Poisson's ratio: calculated and measured

### Se (P3121)
| source | value | notes |
|---|---|---|
| DFT-PBEsol | 0.224 | calculated |
| r²SCAN+rVV10 | 0.27 | calculated |
| DFT (LDA) | 0.234 | calculated |
| experiment | 0.27 | - |

### 211 MAX phase Nb2AlC
| source | value | notes |
|---|---|---|
| DFT-PBE | 0.228 | calculated |
| PBE0 | 0.208 | calculated |
| DFT (LDA) | 0.232 | calculated |
| experiment | 0.21 | - |

### rock-salt PbSe (Fm-3m)
| source | value | notes |
|---|---|---|
| hybrid DFT (HSE06) | 0.254 | calculated |
| DFT-PBE | 0.256 | calculated |
| PBE0 | 0.257 | calculated |
| experiment | 0.29 | 300 K, from measured sound speeds, ultrasonic pulse-echo |
| experiment | 0.291 | isotropic average of measured elastic constants |

### spinel CoFe2O4 (Fd-3m)
| source | value | notes |
|---|---|---|
| r²SCAN+U | 0.33 | calculated |
| experiment | 0.307 | polycrystal, 95% dense, ultrasonic longitudinal and transverse speeds |

### AlB2-type MgB2
| source | value | notes |
|---|---|---|
| DFT (LDA) | 0.181 | calculated |
| DFT-PBEsol | 0.179 | calculated |
| hybrid DFT (HSE06) | 0.177 | calculated |
| experiment | 0.183 | ceramic, resonant ultrasound spectroscopy |
| experiment | 0.181 | ceramic, resonant ultrasound spectroscopy |

### Al5O6(BO3) (Cmc21)
| source | value | notes |
|---|---|---|
| DFT (r2SCAN) | 0.29 | calculated |
| experiment | 0.258 | ceramic, 99% dense |

### skutterudite CoSb3
| source | value | notes |
|---|---|---|
| DFT (LDA) | 0.234 | calculated |
| hybrid DFT (HSE06) | 0.203 | calculated |
| DFT-PBE | 0.222 | calculated |
| experiment | 0.23 | skutterudite, 298 K, 99% dense |

### β-NaFeO2-type MgSiN2
| source | value | notes |
|---|---|---|
| DFT (r2SCAN) | 0.25 | calculated |
| experiment | 0.237 | ceramic |
| experiment | 0.246 | powder |

### perovskite KMgF3 (Pm-3m)
| source | value | notes |
|---|---|---|
| DFT (LDA) | 0.244 | calculated |
| hybrid DFT (HSE06) | 0.233 | calculated |
| SCAN | 0.23 | calculated |
| experiment | 0.234 | perovskite, single crystal, 298 K, Hill average of single-crystal constants, ultrasonic pulse |

### CsCl-type CsBr
| source | value | notes |
|---|---|---|
| hybrid DFT (HSE06) | 0.264 | calculated |
| DFT-PBE | 0.273 | calculated |
| PBE0 | 0.26 | calculated |
| experiment | 0.27 | isotropic value compiled from measured elastic data |
| experiment | 0.263 | CsCl type, single crystal, 286 K, Hill average of single-crystal constants, ultrasonic pulse |
| experiment | 0.262 | polycrystal, 260 K, Hill average computed from single-crystal elastic constants |

### sillimanite (Al2SiO5)
| source | value | notes |
|---|---|---|
| DFT (r2SCAN) | 0.27 | calculated |
| experiment | 0.271 | sillimanite, single crystal, 298 K, Hill average from single-crystal elastic constants, Brillouin scattering |
| experiment | 0.2705 | sillimanite, single crystal, isotropic average |

### Yb2Si2O7 (C2/m)
| source | value | notes |
|---|---|---|
| DFT (r2SCAN) | 0.31 | calculated |
| experiment | 0.31 | - |

### akimotoite (MgSiO3)
| source | value | notes |
|---|---|---|
| DFT (r2SCAN) | 0.238 | calculated |
| PBE0 | 0.242 | calculated |
| hybrid DFT (HSE06) | 0.242 | calculated |
| experiment | 0.24 | akimotoite |

### α-Dy
| source | value | notes |
|---|---|---|
| optB88-vdW | 0.257 | calculated |
| DFT-PBE | 0.239 | calculated |
| DFT-PBEsol | 0.244 | calculated |
| experiment | 0.24 | 298 K |
| experiment | 0.238 | hcp |
| experiment | 0.247 | polycrystal, 295 K |
| experiment | 0.243 | derived from other measured elastic data |

### type-I clathrate Ba4Au3Ge20
| source | value | notes |
|---|---|---|
| DFT (r2SCAN) | 0.3 | calculated |
| experiment | 0.26 | 298 K, resonant ultrasound spectroscopy |

### Nd3Ga5O12 garnet
| source | value | notes |
|---|---|---|
| DFT (r2SCAN) | 0.29 | calculated |
| experiment | 0.286 | garnet, cubic, 293 K, Hill average of single-crystal constants, ultrasonic pulse |